Computed values

Compound & Symmetry & System & measured & Theory & Remark & Result \\
\hline
FeAcNaH$_{6}$ & P3m1 & Vac$_{H}^{0}$ defect (site 2 of 2), supercell of 27 atoms & - & HSE & - & calculated largest eigenvalue gap in the neighborhood of the Fermi level 1.952 eV; calculated E$_{LUMO}$ − E$_{HOMO}$ 1.952 eV; net spin magnetisation per cell 1 μB; largest atomic spin magnetic moment 0.399 μB \\
Zn$_{4}$Hg$_{3}$S$_{7}$ & I-4m2 & Te$_{S}$ defect (site 2 of 4), site fraction 1/14 & - & r²SCAN+SOC & - & calculated largest eigenvalue gap in the neighborhood of the Fermi level 0.807 eV; calculated E$_{LUMO}$ − E$_{HOMO}$ 0.807 eV \\
AlGa$_{3}$P$_{2}$As$_{2}$ & Amm2 & - & - & r²SCANh & - & calculated largest eigenvalue gap in the neighborhood of the Fermi level 2.002 eV; calculated E$_{LUMO}$ − E$_{HOMO}$ 2.002 eV \\
Al$_{10}$MgO$_{16}$ & R3m & Mg$_{Al}^{0}$ defect (site 3 of 6), supercell of 27 atoms & - & RS-DDH & - & calculated largest eigenvalue gap in the neighborhood of the Fermi level 6.769 eV; calculated E$_{LUMO}$ − E$_{HOMO}$ 0.000 eV; net spin magnetisation per cell 1 μB; largest atomic spin magnetic moment 0.138 μB \\
ScYN$_{2}$ & C2 & Y$_{Sc}^{0}$ defect (site 1 of 3), supercell of 36 atoms & - & CAM-B3LYP & - & calculated largest eigenvalue gap in the neighborhood of the Fermi level 3.790 eV; calculated E$_{LUMO}$ − E$_{HOMO}$ 3.790 eV \\
AlGa$_{3}$Mg$_{2}$O$_{8}$ & C2/m & Vac$_{Mg}^{0}$ defect, supercell of 28 atoms & - & DD-RSH-CAM & doubtful & calculated largest eigenvalue gap in the neighborhood of the Fermi level 2.926 eV \\
B$_{3}$Si & Imma & - & band gap 2.0 eV (diffuse reflectance) & DFT-LDA & - & calculated largest eigenvalue gap in the neighborhood of the Fermi level 1.403 eV; calculated E$_{LUMO}$ − E$_{HOMO}$ 1.403 eV \\
ZrCaTeO$_{6}$ & P312 & H$_{O}$ defect, site fraction 1/18 & - & HSE & - & calculated largest eigenvalue gap in the neighborhood of the Fermi level 2.466 eV; calculated E$_{LUMO}$ − E$_{HOMO}$ 0.964 eV; net spin magnetisation per cell 1 μB; largest atomic spin magnetic moment 0.145 μB \\
GaIn$_{3}$Te$_{2}$Se$_{2}$ & Pm & Vac$_{In}^{0}$ defect (next to 1 Ga, 1 Se and 2 Te), supercell of 32 atoms & - & GAM & - & calculated largest eigenvalue gap in the neighborhood of the Fermi level 0.331 eV; calculated E$_{LUMO}$ − E$_{HOMO}$ 0.000 eV \\
Ga2PAs & Pmc21 & Al substituting for Ga (site 4 of 4), 12.5% Al & undoped GaP0.5As0.5 (alloy, F-43m): band gap 2.05 eV & GGA-PBEsol & - & calculated largest eigenvalue gap in the neighborhood of the Fermi level 1.113 eV; calculated E$_{LUMO}$ − E$_{HOMO}$ 1.113 eV \\
Al$_{5}$GaP$_{3}$As$_{3}$ & Pm & Ga$_{As}^{0}$ defect (site 3 of 3), supercell of 24 atoms & - & HSE & - & calculated largest eigenvalue gap in the neighborhood of the Fermi level 0.505 eV; calculated E$_{LUMO}$ − E$_{HOMO}$ 0.000 eV \\
Al$_{3}$In$_{2}$Sc$_{2}$N$_{7}$ & R-3m & - & - & HSE & - & calculated largest eigenvalue gap in the neighborhood of the Fermi level 2.542 eV; calculated E$_{LUMO}$ − E$_{HOMO}$ 2.542 eV \\
Al$_{3}$Ga$_{2}$As$_{5}$ & C2 & As$_{Al}^{0}$ defect (site 2 of 2), supercell of 40 atoms & - & GGA-PBEsol & - & calculated largest eigenvalue gap in the neighborhood of the Fermi level 0.515 eV; calculated E$_{LUMO}$ − E$_{HOMO}$ 0.498 eV \\
Sr$_{4}$NaB$_{3}$N$_{6}$ & Im-3m & Sr$_{i}^{0}$ defect, supercell of 28 atoms & - & GGA-PBEsol & - & calculated largest eigenvalue gap in the neighborhood of the Fermi level 1.167 eV; calculated E$_{LUMO}$ − E$_{HOMO}$ 0.352 eV \\
Al$_{2}$GaSb$_{3}$ & P2 & - & - & HSE & - & calculated largest eigenvalue gap in the neighborhood of the Fermi level 1.278 eV; calculated E$_{LUMO}$ − E$_{HOMO}$ 1.278 eV \\
Na$_{2}$K$_{2}$SSe & P4mm & Vac$_{S}^{0}$ defect, supercell of 48 atoms & - & DD-r²SCANH & doubtful & calculated largest eigenvalue gap in the neighborhood of the Fermi level 2.417 eV \\
KBiSe2 & R3m & neutral Se vacancy (site 2 of 2), 28-atom cell & undoped KBiSe2 (R-3m): band gap 1.09 eV (powder, diffuse reflectance) & GGA-PBEsol & - & calculated largest eigenvalue gap in the neighborhood of the Fermi level 0.789 eV; calculated E$_{LUMO}$ − E$_{HOMO}$ 0.789 eV \\
Ga$_{6}$P$_{5}$Sb & P3m1 & Zn$_{Ga}$ defect (site 3 of 6), site fraction 1/18 & - & HSE & - & calculated largest eigenvalue gap in the neighborhood of the Fermi level 0.626 eV; calculated E$_{LUMO}$ − E$_{HOMO}$ 0.000 eV \\
Cs2LaBiSe4 & P2/m & - & - & HSE & - & calculated largest eigenvalue gap in the neighborhood of the Fermi level 2.298 eV; calculated E$_{LUMO}$ − E$_{HOMO}$ 2.298 eV \\
akimotoite (MgSiO$_{3}$) & R-3 & - & MgSiO3 (enstatite, Pbca): band gap 8.8 eV (300 K, normal-incidence specular reflectance) & optB88-vdW & - & calculated largest eigenvalue gap in the neighborhood of the Fermi level 6.304 eV; calculated E$_{LUMO}$ − E$_{HOMO}$ 6.304 eV \\
Ga7P3As3Sb & Imm2 & S substituting for As (site 2 of 3), 1 in 6 & - & HSE & - & calculated largest eigenvalue gap in the neighborhood of the Fermi level 1.107 eV; calculated E$_{LUMO}$ − E$_{HOMO}$ 0.000 eV \\
TiMnF$_{6}$ & R-3 & Vac$_{F}^{0}$ defect, supercell of 32 atoms & - & r²SCAN+rVV10 & - & calculated largest eigenvalue gap in the neighborhood of the Fermi level 1.313 eV; calculated E$_{LUMO}$ − E$_{HOMO}$ 0.000 eV \\
SnCdRb$_{2}$Cl$_{6}$ & R-3 & Ca$_{Rb}$ defect, site fraction 1/8 & - & GGA-PBEsol & - & calculated largest eigenvalue gap in the neighborhood of the Fermi level 1.937 eV; calculated E$_{LUMO}$ − E$_{HOMO}$ 0.000 eV \\
Ga$_{5}$InAs$_{3}$Sb$_{3}$ & Pmm2 & - & - & HSE & - & calculated largest eigenvalue gap in the neighborhood of the Fermi level 0.517 eV; calculated E$_{LUMO}$ − E$_{HOMO}$ 0.517 eV \\
BeLiN & P2$_{1}$/c & As$_{N}$ defect, site fraction 1/16 & - & HSE & - & calculated largest eigenvalue gap in the neighborhood of the Fermi level 3.292 eV; calculated E$_{LUMO}$ − E$_{HOMO}$ 3.292 eV \\
Zn$_{2}$BaO$_{3}$ & Immm & In$_{Zn}$ defect, doped with 10% indium & - & r²SCAN & - & calculated largest eigenvalue gap in the neighborhood of the Fermi level 1.773 eV; calculated E$_{LUMO}$ − E$_{HOMO}$ 0.000 eV \\
brownmillerite Al$_{2}$Ca$_{2}$O$_{5}$ & - & Cu$_{Ca}$ defect, site fraction 1/8 & - & HSE & - & calculated largest eigenvalue gap in the neighborhood of the Fermi level 3.178 eV; calculated E$_{LUMO}$ − E$_{HOMO}$ 3.178 eV; net spin magnetisation per cell 1 μB; largest atomic spin magnetic moment 0.749 μB \\
Gd$_{2}$CaO$_{4}$ & Fd-3m & P$_{O}$ defect, site fraction 1/16 & - & HSE & - & calculated largest eigenvalue gap in the neighborhood of the Fermi level 1.715 eV; calculated E$_{LUMO}$ − E$_{HOMO}$ 1.164 eV; net spin magnetisation per cell 57 μB; largest atomic spin magnetic moment 6.936 μB \\
SnGa$_{5}$La$_{3}$O$_{14}$ & P321 & Al$_{Ga}$ defect (site 2 of 2), site fraction 1/10 & undoped SnGa5La3O14 (P321): band gap 4.6 eV (UV-vis absorption edge) & HSE & - & calculated largest eigenvalue gap in the neighborhood of the Fermi level 5.251 eV; calculated E$_{LUMO}$ − E$_{HOMO}$ 5.251 eV \\
CdPb$_{3}$S$_{4}$ & Imm2 & - & - & vdW-DF3-opt2 & - & calculated largest eigenvalue gap in the neighborhood of the Fermi level 0.822 eV; calculated E$_{LUMO}$ − E$_{HOMO}$ 0.822 eV \\
Sn$_{2}$Cd$_{2}$P$_{3}$Sb & C2 & Pb$_{Sn}$ defect, site fraction 1/8 & - & r²SCAN & - & calculated largest eigenvalue gap in the neighborhood of the Fermi level 0.288 eV; calculated E$_{LUMO}$ − E$_{HOMO}$ 0.288 eV \\
SrBaGeO$_{4}$ & P2$_{1}$/m & - & - & DFT-LDA & - & calculated largest eigenvalue gap in the neighborhood of the Fermi level 3.684 eV; calculated E$_{LUMO}$ − E$_{HOMO}$ 3.684 eV \\